Q: What does HSE06 give for rhombohedral MgCr4Te8 (space group R-3m, No. 166)?
A: The calculated VBM–CBM gap is 0.00 eV.

Task: estimate the PET-MAD-S 1.6 (machine-learned potential) result for trigonal GaIn2N3 (space group P3m1, No. 156).
Answer: incompressibility 151 GPa

Q: What does PBEsol give for orthorhombic VGeSi (space group F222, No. 22) (on the lattice of TiGeSi)?
A: The mean NN distance is 2.570 angstrom and the mean bond length between the V site and its 10 nearest neighbours is 2.711 angstrom.

Q: What does rev-vdW-DF2 give for orthorhombic FePtO3 (space group Cmcm, No. 63) (at 4 GPa)?
A: The net magnetic moment μ is 0.80 μB per atom.

Q: What does PBEsol give for trigonal TiSn2SiO8 (space group P3m1, No. 156) (at 1 GPa)?
A: The volume is 24.1 Å^3/atom.

Task: estimate the PBEsol result for rhombohedral PbCdSeTe (space group R3m, No. 160) (+3% uniaxial strain along [11-20]).
Answer: volume 27.9 Å^3/atom

Experimentally, CuI (zincblende, F-43m) has a band gap of 3.12 eV (4 K, exciton absorption series).
Task: estimate the GFN1-xTB (tight binding) result for wurtzite CuI (space group P63mc).
Answer: calculated VBM–CBM gap 2.70 eV

Q: What does GFN1-xTB (tight binding) give for orthorhombic GeSi2 (space group Imma, No. 74)?
A: The volume is 22.7 Å^3/atom.

Q: What does PBE give for rhombohedral MgCdTe2 (space group R3m, No. 160) (-0.75% biaxial strain in the (0001) plane)?
A: The electron band mass is 0.12 m_0.

Experiment gives CdS (wurtzite, P63mc) an electronic permittivity of 5.2 (averaged) and a refractive index of 2.529.
Task: estimate the PBEsol result for hexagonal CdS (cadmium sulphide) (space group P6_3mc, No. 186) (remark: doubtful).
Answer: mean electronic dielectric constant ε∞ 6.394 and polarization-averaged long-wavelength refractive index 2.529

Measurements on Os2Si3 (Pbcn) find a = 11.094, b = 8.927, c = 5.551 Å (diffraction, on the paper's own axes). Measurements on unstrained Os2Si3 (orthorhombic, Pbcn) find a density of 11.15 g/cm³ (X-ray density).
Task: estimate the PBEsol result for Os2Si3 (space group Pbcn) (+3% biaxial strain in the (001) plane).
Answer: a 11.48 angstrom, unit-cell edge length b 9.240 angstrom, lattice parameter c 5.473 angstrom, D_calc 10.63 g/cm3, mean NN distance 2.398 angstrom and d_min(Os–first shell) 2.386 angstrom

Task: estimate the rev-vdW-DF2 result for TaSn2S3Se3 (space group P3m1) (at 0.5 GPa).
Answer: a 3.641 angstrom, lattice parameter c 17.86 angstrom, D_calc 6.085 g/cm3 and mean NN distance 2.611 angstrom